Simulation summary

We ran r²SCAN+rVV10 on CsNaMnSe3 (P21/m) and found that its volume is 29 Å³ per atom.
We ran r²SCAN on La6YIn2 (C2/m) and found that its volume is 33 Å³ per atom.
When PdSbTe (P21/c) is calculated with r²SCAN+rVV10, the volume is 25 Å³ per atom. In the lab, PdSbTe (P213) shows a volume of 23.27 Å³/atom (diffraction).
When MgCrO4·11H2O (P-1) is calculated with r²SCAN+rVV10, the volume is 9 Å³ per atom. In the lab, it shows a volume of 9.29 Å³/atom (10 K, diffraction).